Computed values

hexagonal CsMnF3 (space group P63/mmc); r2SCAN+rVV10; largest atomic magnetic moment: 4.24 μB; saturation magnetization: 0.00 T; energetic preference for ferromagnetism over the lowest-lying alternative ordering: -32 meV per magnetic atom [experimental value: CsMnF3 (Pm-3m): ordered moment 4.77 μB (for Mn, 10 K, neutron powder diffraction)]
K3YIr2O9 (space group #194); HSE06 hybrid DFT; formation energy per atom: -1.50 eV/atom
Lu2Ag2Tl (space group #127); r2SCAN meta-GGA; volume: 22.7 Å3/atom
WCoIr2 (space group #63); r2SCAN meta-GGA; formation energy per atom: -0.25 eV/atom
Li3Ge (space group #194); DFT (PBE); magnetic moment: 0.00 μ_B/atom
HfTaMoRe3 (space group #164); r2SCAN meta-GGA; magnetic moment: 0.00 μ_B/atom
rock-salt MnO (space group Fm-3m); PBE0; calculated minimum vertical gap between the valence and conduction bands: 4.34 eV; ρ: 5.42 g/cm3 [experimental value: density 5.39 g/cm³ (single crystal, 298 K)]
Os2WGe (space group #225); r2SCAN meta-GGA; formation energy per atom: 0.46 eV/atom
NaCoCrF6 (space group #7); DFT (PBE); largest atomic magnetic moment: 2.54 μB; saturation magnetization: 0.00 T; energetic preference for ferromagnetism over the lowest-lying alternative ordering: -20.5 meV per magnetic atom
LiV2O4 (space group #10); r2SCAN+U; largest atomic magnetic moment: 1.45 μB; saturation magnetization: 0.00 T; energetic preference for ferromagnetism over the lowest-lying alternative ordering: 0.0 meV per magnetic atom
Ca3Cu3Ge4 (space group #63); r2SCAN meta-GGA; ρ: 5.00 g/cm3; formation energy with respect to competing phases: 7 meV per atom; cohesive energy of the solid: 3.85 eV/atom; DOS at the Fermi level: 0.37 per eV per atom
Ti3V3Si2B (space group #189); r2SCAN meta-GGA; ρ: 4.98 g/cm3; cohesive energy of the solid: 5.50 eV/atom; DOS at the Fermi level: 0.622 per eV per atom
YPtSn (space group #44); r2SCAN meta-GGA; magnetic moment: 0.00 μ_B/atom
NaMnGeF7 (space group #34); r2SCAN meta-GGA; ρ: 3.71 g/cm3; formation energy with respect to competing phases: 46 meV per atom; cohesive energy of the solid: 4.25 eV/atom
V3ClF5 (space group #65); r2SCAN meta-GGA; magnetic moment: 0.00 μ_B/atom
Pt6S5Br2 (space group Imm2); HSE06+D3; formation energy per atom: -0.31 eV/atom
MgTiTeCl3 (space group #156); r2SCAN+U+rVV10; volume: 24.3 Å3/atom
YRhPtSi (space group Cmcm); r2SCAN meta-GGA; formation energy per atom: -1.30 eV/atom
Rb3PdF5 (space group #127); r2SCAN meta-GGA; ρ: 4.31 g/cm3; formation energy with respect to competing phases: 8 meV per atom; cohesive energy of the solid: 3.67 eV/atom
brownmillerite-type Sr2MnGaO5; r2SCAN+U; formation energy per atom: -2.65 eV/atom
La3NbO6 (space group #167); DFT (PBE); magnetic moment: 0.00 μ_B/atom
Lu2B3C5 (space group #38); r2SCAN meta-GGA; magnetic moment: 0.00 μ_B/atom
Cs2PdBr6 (space group #164); optB86b-vdW; calculated bandgap: 0.71 eV [experimental value: Cs2PdBr6 (Fm-3m): band gap 1.6 eV]
BiMnRuO6 (space group #102); r2SCAN meta-GGA; ρ: 7.34 g/cm3; cohesive energy of the solid: 4.56 eV/atom
TbDyO2Cl2 (space group #51); DFT (PBE) (remark: 4f levels left out); calculated bandgap: 5.14 eV
MgVO(PO4) (space group #15); r2SCAN meta-GGA; magnetic moment: 0.00 μ_B/atom
Rb (space group #70); r2SCAN meta-GGA; volume: 97.3 Å3/atom [experimental value: Rb (Im-3m): volume 87.10 Å³/atom (5 K, diffraction)]
Fr2PdBr2Cl2 (space group #64); r2SCAN+rVV10; volume: 34.8 Å3/atom
MnCrVO6 (space group #2); r2SCAN+U; energetic preference for ferromagnetism over the lowest-lying alternative ordering: -1 meV per magnetic atom
Ba2ZnAs2 (space group #72), gap: G0W0, wavelength: 589, thickness: 500; r2SCAN with independent particles and G0W0's gap, where absorption reaches 1 per μm (remark: by direct transitions alone, 0.20 eV above the indirect gap); photon energy at which the absorption coefficient reaches 1 μm⁻¹: 1.61 eV
AgRuF6 (space group #148); r2SCAN+rVV10; magnetic moment: 0.00 μ_B/atom
AsSeS (space group #14); r2SCAN+D4; ρ: 4.10 g/cm3